DFT results

crystal & symmetry & case & method & remark & result & lab value \\
\hline
ordered Sc$_{0.5}$Al$_{0.5}$YN$_{2}$ & Cmmm & - & PBEsol & - & lowest zone-centre optic mode frequency (negative when imaginary) -214.1 cm^-1 & - \\
BiTeCl & P63mc & - & PBE0@PBE & - & calculated electronic band gap 2.35 eV & band gap 0.77 eV (an absorption edge that doping may raise slightly, at 5 K, by infrared transmission, on thin flakes) \\
ordered Cd$_{0.25}$Zn$_{0.75}$O & I$\bar{4}$2m & at the lattice parameters of MgZn$_{3}$O$_{4}$ & TPSS & - & calculated minimum vertical band gap 0.302 eV & Cd0.25Zn0.75O (alloy, P63mc): band gap 2.46 eV (film, near-band-edge luminescence) \\
SbVS$_{4}$ & P3m1 & - & vdW-DF-cx & - & calculated electronic band gap 0.00 eV & - \\
ordered PtGe$_{0.25}$Si$_{0.75}$ & Pm & uniaxially strained by +1% along [010] & PET-MAD-S 1.6 (machine-learned potential) & - & cell volume per atom 15.5 A^3/atom & - \\
Be$_{2}$CaAs$_{2}$ & P$\bar{3}$m1 & uniaxially strained by -2% along [0001] & HSE06@PBE & - & calculated minimum vertical band gap 2.537 eV & - \\
K6FeSi2O8 & P-1 & - & PBE+U & - & lattice parameter a 6.320 Å; cell length b 6.822 Å; lattice parameter c 7.682 Å & - \\
InAuMg$_{2}$ & Pmm2 & - & PBE & - & electronic density of states near the Fermi level (within about 0.2 eV) 0.327 states/eV per atom; mean Fermi velocity ⟨v$_{F}$⟩ 9.947 10⁵ m/s & - \\
ordered W$_{0.5}$Mo$_{0.5}$STe & - & 2D sheet & PBEsol & - & conduction band minimum below the vacuum level 3.74 eV & - \\
FeMoB & P$\bar{6}$2m & - & MACE-MPA-0 (machine-learned potential) & - & cell volume per atom 10.2 A^3/atom & - \\
Ga4PAs2Sb & Cm & - & PBEsol & - & formation energy -0.25 eV/atom & - \\
ordered Sn$_{0.2}$Si$_{0.8}$C & I$\bar{4}$m2 & +1.5% (001) biaxial strain, out-of-plane dimension fixed & GFN1-xTB (tight binding) & - & E$_{strain}$ 7.392 meV atom⁻¹; average in-plane stress (tensile positive) 6.539 GPa & - \\
fluorite-type nickel disilicide & - & - & PBE & - & lowest zone-centre optic mode frequency (negative when imaginary) 297.7 cm^-1 & - \\
TiCaAsBr & Pmm2 & - & PET-OMat-S (machine-learned potential) & without LO-TO splitting & highest optical phonon frequency at Γ 293 cm^-1 & - \\
ordered Ba$_{0.5}$Sr$_{0.5}$NbO$_{3}$ & Fm$\bar{3}$m & - & PBEsol & - & electronic density of states near the Fermi level (within about 0.2 eV) 0.239 states/eV per atom & - \\
ordered AlP$_{0.6}$As$_{0.2}$Sb$_{0.2}$ & R3m & - & PET-OMAD-S (machine-learned potential) & - & formation energy -0.41 eV/atom & - \\
tetragonal platinous sulfide & - & - & PBEsol & - & cell volume per atom 18.3 A^3/atom & volume 18.36 Å³/atom (diffraction) \\
NiMn2SnO6 & R3 & +1.5% biaxial strain in the (0001) plane & HSE03 & - & calculated electronic band gap 0.48 eV & - \\
WSSe & - & 2D sheet & HSE06@PBE & - & ionization potential 5.53 eV & - \\
SnSrCa$_{2}$F$_{8}$ & P4mm & - & HSE06@PBE & - & calculated electronic band gap 4.71 eV & - \\
Rb2MnTe2 & Ibam & +3% shear strain between [001] and [100] & PBEsol & - & net magnetization 1.00 μB/atom & - \\
ZnCrSSe & Cm & - & LDA & not the ground state; doubtful: it includes the strain energy of another functional's geometry & formation energy -0.43 eV/atom & - \\
PdPtGeSi & Pm & uniaxially strained by +2.4% along [100] & r²SCAN & - & largest Ge–ligand distance in the first coordination shell 2.962 Å; mean lateral strain ε$_{lat}$ -0.834 % & - \\
InGa3Te2Se2 & P3m1 & -1% uniaxial strain along [0001] & r2SCAN+D3(BJ)-ATM & - & cell volume per atom 28.6 A^3/atom & - \\